Simulation summary

MgCdSSe in #160, under uniaxial strain of +1.2% in the [0001] direction; PBEsol; energy relative to the unstrained cell 0.656 meV/atom; uniaxial stress, positive in tension 0.767 GPa
Nb2VN3 in #164; PBE; density of states within about 0.2 eV of the Fermi level 0.603 states/eV per atom
delta-niobium nitride; PBE; elastic constant C44 74.21 GPa; Poisson's ratio (Hill average) 0.322; longitudinal speed of sound in a polycrystal 7.614 km/s; transverse speed of sound in a polycrystal 3.900 km/s; elastic Debye temperature 586.4 K [experiment: C44 117 GPa (295 K, neutron scattering), Poisson's ratio 0.26 (sound velocity), Debye temperature 363 K (calorimetric, heat capacity); NbN (hexagonal epsilon-NbN, P63/mmc): longitudinal speed of sound 8.77 km/s (ceramic, 300 K, ultrasonic interferometry), transverse speed of sound 4.91 km/s (ceramic, 300 K, ultrasonic interferometry)]
Rb2LiBiCl6 in #123; PET-OMat-S (machine-learned potential) (remark: without LO-TO splitting); top optical phonon 245 cm⁻¹
ordered Si0.5Ge0.25Sn0.25 in #8, under uniaxial strain of -1% in the [100] direction; MACE-MPA-0 (machine-learned potential); energy relative to the unstrained cell 0.468 meV/atom; uniaxial stress, positive in tension -0.614 GPa
germanium selenide, free-standing 2D crystal; PBEsol (remark: without LO-TO splitting); top optical phonon 236 cm⁻¹
Ca2ZrTiO6 in #38; rigid-ion Morse (force field) (remark: doubtful: it relaxed to a cell whose proportions differ from the given one's by over 8%); lowest optical phonon at the zone centre (negative if imaginary) -196.0 cm⁻¹
HfZrO4 in P-4m2, -0.8% uniaxial strain along [110]; PBEsol; volume 10.9 Å³ per atom
Y2Se2Te in #119, at a pressure of 2 GPa; PET-MAD-S 1.6+D3(BJ) (machine-learned potential); volume 32.3 Å³ per atom
zirconium germanate in #31, +3% (100) biaxial strain; PBE; volume 11.9 Å³ per atom [experiment: unstrained ZrGeO4 (I41/a): volume 10.41 Å³/atom (diffraction)]
rocksalt titanium nitride in #225, under uniaxial strain of -1% in the [110] direction; GFN1-xTB (tight binding); lowest optical phonon at the zone centre (negative if imaginary) 281.2 cm⁻¹
YMnGa in P4/nmm; PET-OMat-S (machine-learned potential); bulk modulus 63 GPa